Calculated properties

HSE06+D3 predicts that a sheet of LaH2Cl in R-3m (2 layers) has a calculated minimum direct band gap of 3.543 eV.
rev-vdW-DF2 gives a two-dimensional structure of platinum disulphide (PtS2) in R-3m (thickness of 3 layers) a calculated minimum direct band gap of 1.207 eV.
HSEsol predicts that the (100) facet of AuLaO3 in P21/m (film 3.8 angstroms in thickness) has a calculated minimum direct band gap of 3.312 eV.
HSE06 predicts that the (010) facet of Cu2S3SeSiZn in Cm (film 11.1 angstroms in thickness) has a calculated minimum direct band gap of 2.720 eV.
HSE06 predicts that the (001) facet of BiGaO3 in P21/c (film 11.3 angstroms in thickness) has a calculated minimum direct band gap of 4.304 eV.
HSEsol gives the (010) facet of Ba2HfOS3 in Immm (film 10.0 angstroms in thickness) a calculated minimum direct band gap of 2.666 eV.
PBEsol predicts that H6KRhSr in F-43m has a calculated minimum direct band gap of 2.947 eV.
HISS gives the (100) facet of Ca2HfO4 in Pbam (film 5.7 angstroms in thickness) a calculated minimum direct band gap of 3.594 eV.
SCAN predicts that a two-dimensional structure of HfSSe3Zr in Cm (thickness 1 layer) has a calculated minimum direct band gap of 0.947 eV.
HSE06 predicts that the (11-20) facet of CdMgSe3Zn in P3m1 (film 4.2 angstroms in thickness) has a calculated minimum direct band gap of 3.354 eV.
Measurements on bulk AsOYZn (P4/nmm) find a band gap of 1.9 eV (optical). SOGGA predicts that the (11-20) facet of AsOYZn in R-3m (film 5.9 angstroms in thickness) has a calculated minimum direct band gap of 1.153 eV.
PBEsol predicts that the (100) facet of ordered In0.4Al0.6N in C2 (film 10.9 angstroms in thickness) has a calculated minimum direct band gap of 0.740 eV.
HSE06 gives lanthanum yttriate (LaYO3) in P6/mmm a calculated minimum direct band gap of 3.165 eV.
r²SCAN+D3(BJ) predicts that a sheet of InAlCl6 in C2 (1 layer) has a calculated minimum direct band gap of 4.695 eV.
HISS gives the (11-20) facet of CaHgO2 in P63/mmc (film 5.3 angstroms in thickness) a calculated minimum direct band gap of 4.316 eV.
HSE06@PBE predicts that the (100) facet of ferruccite (sodium borofluoride) in Cmcm (film 6.8 angstroms in thickness) has a calculated minimum direct band gap of 10.18 eV.
LDA predicts that the (100) facet of sodium iodate (NaIO3) in Pnma (film 6.4 angstroms in thickness) has a calculated minimum direct band gap of 3.626 eV.
HSE06 gives sodium chromate(VI) (Na2CrO4) in I-42m a calculated minimum direct band gap of 4.674 eV.
PBEsol predicts that the (11-20) facet of Ge5S2Se2Te in R3m (film 5.9 angstroms in thickness) has a calculated minimum direct band gap of 0.674 eV.
N12 predicts that the (11-20) facet of Al3As3InP in P3m1 (film 10.1 angstroms in thickness) has a calculated minimum direct band gap of 1.559 eV.
HSE06 gives dicopper tin trisulfide (Cu2SnS3) in Fdd2 a calculated minimum direct band gap of 0.526 eV.
LDA gives the (110) facet of gallium orthoniobate (GaNbO4) in Pnc2 (film 8.5 angstroms in thickness) a calculated minimum direct band gap of 3.069 eV.
HSE06 gives Pb3S2Se4Sn3 in P-3m1 a calculated minimum direct band gap of 0.182 eV.
Measurements on bulk LaOBr (P4/nmm) find an optical gap of 5.35 eV (powder, diffuse reflectance edge). HSEsol predicts that the (100) facet of lanthanum oxide bromide (LaOBr) in P4/nmm (film 12.3 angstroms in thickness) has a calculated minimum direct band gap of 5.106 eV.
SCAN predicts that the (010) facet of Ge2N4Si in P21/m (film 7.6 angstroms in thickness) has a calculated minimum direct band gap of 1.202 eV.
PBEsol predicts that Ba2CaMoO6 in C2/m has a calculated minimum direct band gap of 2.267 eV.
HSE06 predicts that the (11-20) surface of HgBiAs in R3m (6.0 Å film) has a calculated minimum direct band gap of 0.477 eV.
In the lab, Al2GaN3 (alloy, P63mc) shows a band gap of 4.87 eV (film, optical transmittance and reflectance). HSEsol predicts that the (100) facet of Al2GaN3 in C2/m (film 6.2 angstroms in thickness) has a calculated minimum direct band gap of 2.812 eV.
PBEsol predicts that the (11-20) facet of AlInPSb in P3m1 (film 4.2 angstroms in thickness) has a calculated minimum direct band gap of 1.694 eV.
HSE03 predicts that AlGaIn2S6 in C2/c has a calculated minimum direct band gap of 2.117 eV.
HSE06 predicts that the (11-20) facet of CsSb2TlZn2 in P-3m1 (film 6.8 angstroms in thickness) has a calculated minimum direct band gap of 0.932 eV.
TM gives the (010) surface of InAlSe2 in P-1 (15.1 Å film) a calculated minimum direct band gap of 1.391 eV.